DFT results

* SrLi4S2Br2 (space group P4/mmm, No. 123): DFT (PBE) volume per atom 24 Å³/atom
* Hf2Ti2NbN5 (space group Cm), +1% uniaxial strain along [001]: DFT (PBEsol) D(E) averaged from about 0.2 eV below to about 0.2 eV above EF 0.315 states/eV per atom, strain energy 1.607 meV atom⁻¹, σ (uniaxial, tension positive) 4.845 GPa
* Sc2O3 (space group R-3, No. 148), at 4 GPa: r2SCAN meta-GGA enthalpy relative to the R-3c phase 75.63 meV atom⁻¹
* Bi2O2S (space group I4/mmm, No. 139): CHGNet 0.3.0 (machine-learned potential) elastic constant C11 144.7 GPa, elastic constant C12 109.3 GPa, elastic constant C13 68.33 GPa, elastic constant C33 113.5 GPa, elastic constant C44 -27.22 GPa
* SnSi6C3 (space group Cm, No. 8), at 6 GPa: DFT (PBEsol) D(E) averaged from about 0.2 eV below to about 0.2 eV above EF 0.208 states/eV per atom
* AlScInN3 (space group P3m1, No. 156), keeping the InGaAlN3 lattice: PBE0 computed min. direct gap 3.285 eV
* Ti11VO24 (space group Pmm2): DFT (PBE) maximum site-projected spin moment 0.618 μB
* HfTiO4 (space group C2/m), -0.8% biaxial strain in the (001) plane: PET-OMAD-S (machine-learned potential) volume per atom 12 Å³/atom
* SnMoO5 (space group P21/m): rev-vdW-DF2 (remark: doubtful) directional harmonic mean hole mass ⟨1/mh*⟩⁻¹ 2.955 m0
* L12 Co3Nb (space group Pm-3m, No. 221): CHGNet 0.3.0 (machine-learned potential) volume per atom 12 Å³/atom
* NaCl-type VH: DFT (PBEsol) crystallographic density Dx 5.819 g/cm3, mean nearest-neighbour distance 1.950 Å, length of lattice vector a 3.900 Å, mean H-site bond distance (CN = 6) 1.950 Å [expt.: VH (phase not stated): density 5.4 g/cm³]
* hexagonal close-packed Pb: DFT (PBE) lowest Γ-point phonon frequency excluding acoustic modes (imaginary reported as negative) 22.78 cm-1
* Tl3AsSe3 (space group R3m, No. 160): DFT (PBE) volume per atom 31 Å³/atom [expt.: volume 28.50 Å³/atom (diffraction)]
* NiSi (space group Pmmn): DFT-LDA lowest Γ-point phonon frequency excluding acoustic modes (imaginary reported as negative) 191.9 cm-1
* wurtzite InSb: PBE+D3(BJ) volume per atom 35 Å³/atom [expt.: InSb (F-43m): volume 33.85 Å³/atom (diffraction)]
* petedunnite (ZnCaSi2O6) (space group C2/c, No. 15): rigid-ion Morse (force field) volume per atom 11 Å³/atom [expt.: volume 11.18 Å³/atom (diffraction)]
* GaN, (11-20) biaxial strain, ε = +2.4%: GFN1-xTB (tight binding) volume per atom 13 Å³/atom [expt.: unstrained GaN (P63mc): volume 11.52 Å³/atom (diffraction)]
* In2Ti3Zr3C2 (space group P-4m2, No. 115): LAK (remark: doubtful: it includes the strain energy of another functional's geometry) ΔHf -0.6 eV atom⁻¹
* VSnGe2 (space group P-4m2, No. 115): PET-OMat-S (machine-learned potential) ΔHf 0.5 eV atom⁻¹
* GaAl6N7 (space group R3m), +1.5% biaxial strain in the (0001) plane: r2SCAN+D3(BJ) directional harmonic mean hole mass ⟨1/mh*⟩⁻¹ 0.753 m0
* NiPtCo2Fe2 (space group P4mm, No. 99), (001) biaxial strain, ε = +1.2%: MACE-MPA-0 (machine-learned potential) strain energy 1.213 meV atom⁻¹, ⟨σ∥⟩ (tension positive) 1.344 GPa
* beta-MoSi2 (space group P6_222, No. 180), (0001) biaxial strain, ε = +2.4%: DFT (PBEsol) length of lattice vector a 4.690 Å, c lattice constant 6.486 Å, crystallographic density Dx 6.134 g/cm3, mean nearest-neighbour distance 2.545 Å, shortest Si nearest-neighbour distance 2.539 Å, distance from Si to its farthest first-shell neighbor 2.730 Å [expt.: unstrained MoSi2 (C40, hexagonal, P6222): density 6.29 g/cm³ (X-ray); unstrained MoSi2 (CrSi2 type (C40), high-temperature, P6222): a = 4.642 Å]
* ScGeBi3S7 (space group P3m1, No. 156): GLLB-SC directional harmonic mean hole mass ⟨1/mh*⟩⁻¹ 1.285 m0
* 2H-SiC, [11-20] axis strained uniaxially by -1.5%: DFT (PBEsol) length of lattice vector a 3.073 Å, c lattice constant 5.057 Å, crystallographic density Dx 3.249 g/cm3, mean nearest-neighbour distance 1.873 Å, shortest C nearest-neighbour distance 1.873 Å, distance from C to its farthest first-shell neighbor 1.896 Å [expt.: unstrained SiC (2H wurtzite, P63mc): density 3.2 g/cm³ (single crystal, X-ray density, X-ray diffraction); unstrained SiC (2H, P63mc): a = 3.08 Å (approximate value)]
* L12 Pd3La: r2SCAN meta-GGA D(E) averaged from about 0.2 eV below to about 0.2 eV above EF 0.230 states/eV per atom, mean Fermi velocity ⟨vF⟩ 7.897 10⁵ m/s, arithmetic mean of the Voigt and Reuss shear moduli 48.78 GPa, isotropic Young's modulus in the Voigt–Reuss–Hill (VRH) scheme 128.8 GPa, elastic constant C11 181.0 GPa, elastic constant C12 88.90 GPa
* SnSi4C5 (space group R3m), +1% biaxial strain in the (0001) plane: r2SCAN meta-GGA computed min. direct gap 3.078 eV
* InAlB2N4 (space group P3m1): SevenNet-0 (machine-learned potential) elastic constant C44 59.99 GPa, Voigt-Reuss-Hill Poisson ratio ν_VRH 0.401, polycrystalline P-wave velocity 6.851 km/s, transverse elastic wave velocity in the polycrystal 2.789 km/s, Debye temperature ΘD from the average sound velocity 446.1 K
* VNb3Ta2N6 (space group P3m1, No. 156), P3m1 site ordering, fraction of unlike pairs = 10%: DFT (PBEsol) volume per atom 10 Å³/atom
* GaInAl2O6 (space group P-6m2, No. 187): SevenNet-0+D3(BJ) (machine-learned potential) lowest Γ-point phonon frequency excluding acoustic modes (imaginary reported as negative) -223.2 cm-1
* La3FeAl2O9 (space group P4/mmm), +2% biaxial strain in the (110) plane: SevenNet-0 (machine-learned potential) strain energy 9.561 meV atom⁻¹, ⟨σ∥⟩ (tension positive) 6.529 GPa
* Ti2PbBaO6 (space group Pm, No. 6), (001) biaxial strain, ε = -0.5%: DFT (PBEsol) distance from Pb to its farthest first-shell neighbor 2.617 Å, strain perpendicular to the (001) plane 0.344 %
* Al3Rh (space group Pm-3m, No. 221), [111] axis strained uniaxially by +2%: PET-OMat-S (machine-learned potential) strain energy 2.215 meV atom⁻¹, σ (uniaxial, tension positive) 2.342 GPa